DFT results

r²SCAN predicts that MgCu2-type BaRh2 has a largest atomic moment of 0.30 μB, a magnetisation of 0.11 T, a size of the spin polarisation at Fermi level of 30 % and a lead of parallel spins over the best other order of 4 meV per magnetic atom.
r²SCAN gives Gd2O2Se (space group P-3m1) a largest atomic moment of 6.86 μB, a magnetisation of 0.00 T and a lead of parallel spins over the best other order of -6 meV per magnetic atom.
r²SCAN gives the Sr-Tb-Al compound SrTbAl4 (space group Imm2) (remark: 4f moments left out; the magnetic order is undecided) a largest atomic moment of 0.14 μB, a magnetisation of 0.05 T and a size of the spin polarisation at Fermi level of 1 %.
r²SCAN predicts that the Sm-Sc-Pd-Ag compound Sm3Sc3Pd2Ag (space group P-62m) (remark: 4f moments left out) has a largest atomic moment of 0.15 μB, a magnetisation of 0.08 T and a size of the spin polarisation at Fermi level of 3 %.
r²SCAN predicts that YCo2Al2C (yttrium cobalt aluminum carbide) (space group P4/mmm) (remark: the magnetic order is undecided) has a largest atomic moment of 0.86 μB, a magnetisation of 0.25 T, a size of the spin polarisation at Fermi level of 27 % and a lead of parallel spins over the best other order of 2 meV per magnetic atom.
r2SCAN+U+rVV10 predicts that FeGaO2Cl2 (space group P2_1) has a largest atomic moment of 3.76 μB, a magnetisation of 0.00 T and a lead of parallel spins over the best other order of -94 meV per magnetic atom.
When BaLaCo2O6 (P4/mmm) is measured, the saturation moment per atom is 0.4 μB (5 K, SQUID magnetometry). r2SCAN+U gives A-site-ordered perovskite BaLaCo2O6 (space group P4/mmm) a largest atomic moment of 2.70 μB, a magnetisation of 0.00 T, a size of the spin polarisation at Fermi level of 0.0 % and a lead of parallel spins over the best other order of -70 meV per magnetic atom.
In the lab, LiCrO2 (R-3m) shows an ordered moment of 2.68 μB (for Cr, give or take 0.13). r²SCAN predicts that O3-lithium chromium oxide has a largest atomic moment of 2.37 μB, a magnetisation of 0.00 T and a lead of parallel spins over the best other order of -66 meV per magnetic atom.
r²SCAN predicts that PaIrSi3 (protactinium iridium silicide) (space group I4mm) has a largest atomic moment of 0.53 μB, a magnetisation of 0.09 T, a size of the spin polarisation at Fermi level of 22 % and a lead of parallel spins over the best other order of 10 meV per magnetic atom.
r²SCAN predicts that NpNiBN (space group P4/nmm) has a largest atomic moment of 2.86 μB, a magnetisation of 0.90 T, a size of the spin polarisation at Fermi level of 26 % and a lead of parallel spins over the best other order of 18 meV per magnetic atom.
Experimentally, FeGe2 (I4/mcm) has an ordered moment of 1.2 μB (tetragonal Al2Cu type, for Fe). PBE gives CuAl2-type iron digermanide a largest atomic moment of 1.49 μB, a magnetisation of 0.00 T, a size of the spin polarisation at Fermi level of 0.0 % and a lead of parallel spins over the best other order of -26 meV per magnetic atom.
r²SCAN predicts that GdPtP (gadolinium platinum phosphide) (space group P-6m2) has a largest atomic moment of 7.09 μB, a magnetisation of 1.45 T, a size of the spin polarisation at Fermi level of 16 % and a lead of parallel spins over the best other order of 21 meV per magnetic atom.